Calculated properties

Calculations on VZrSr₂O₆ in P1̄, triclinic with r2SCAN+U yield a calculated bandgap energy of 0.90 eV.

With HSE06, we obtain for Lu₂Si₂O₇ in P2₁/c, monoclinic a calculated bandgap energy of 6.69 eV. When Lu2Si2O7 (C2/m) is measured, the optical gap is 7.15 eV (10 K, exciton peak in synchrotron VUV luminescence excitation).

With HSE06, we obtain for TiCrPtO₆ in P4₂nm, tetragonal a calculated bandgap energy of 1.28 eV.

Calculations on MgY₂La in P4/mmm, tetragonal with r²SCAN yield a calculated bandgap energy of 0.00 eV.

Calculations on ZnBa₂F₈ in C2/m, monoclinic with r²SCAN yield a calculated bandgap energy of 0.76 eV.

Calculations on Ba₂As₃O₆Br in P2₁/m, monoclinic with r²SCAN yield a calculated bandgap energy of 4.01 eV.

Calculations on Ca(HF2)2 in Fddd with HSE06 yield a calculated bandgap energy of 10.15 eV.

With HSE06, we obtain for VYO₃ in P6₃cm, hexagonal a calculated bandgap energy of 2.31 eV. When VYO3 (orthorhombic distorted perovskite, Pnma) is measured, the band gap is 1.6 eV (single crystal, spectroscopic ellipsometry).

Calculations on CaTi2IrO8 in Cmmm with HSE06 yield a calculated bandgap energy of 1.18 eV.

With HSE06, we obtain for GaTeSe₂ in Pm, monoclinic a calculated bandgap energy of 1.30 eV.

With HSE06, we obtain for RhBa₄O₆ in I4/mmm, tetragonal a calculated bandgap energy of 0.00 eV.

Calculations on Tl2GeF6 in P-3m1 with HSE06 yield a calculated bandgap energy of 6.02 eV.

Calculations on TcCsP in P4/nmm, tetragonal with HSE06 yield a calculated bandgap energy of 0.00 eV.

Calculations on K₂RbCsI₄ in P2/m, monoclinic with HSE06 yield a calculated bandgap energy of 4.92 eV.

With r2SCAN+rVV10, we obtain for AlInZnTeSe₃ in P1, triclinic a calculated bandgap energy of 1.74 eV.

With HSE06, we obtain for V₄YEu₃O₁₆ in C222, orthorhombic a calculated bandgap energy of 3.46 eV.

With HSE06, we obtain for Na2BCl5 in Cm a calculated bandgap energy of 5.52 eV.

With HSE06, we obtain for CrBiTe₂ in R3̄m, rhombohedral a calculated bandgap energy of 0.00 eV.

Calculations on CaTaWO6 in P42nm with r2SCAN+U yield a calculated bandgap energy of 1.65 eV.

Calculations on La18Co28In3 in I4/mmm with r²SCAN yield a calculated bandgap energy of 0.00 eV.

Calculations on C₇H₄OBr₂ in P2₁/m, monoclinic with HSE06 yield a calculated bandgap energy of 2.52 eV.

With HSE06, we obtain for Tl₂SeOF₄ in Cmcm, orthorhombic a calculated bandgap energy of 4.47 eV.

Calculations on ZrCaGeO₅ in P1̄, triclinic with GW (G₀W₀@r2SCAN) yield a calculated bandgap energy of 6.44 eV.

With HSE06, we obtain for MoDySr₂O₆ in P2₁/c, monoclinic (remark: 4f levels left out) a calculated bandgap energy of 1.21 eV.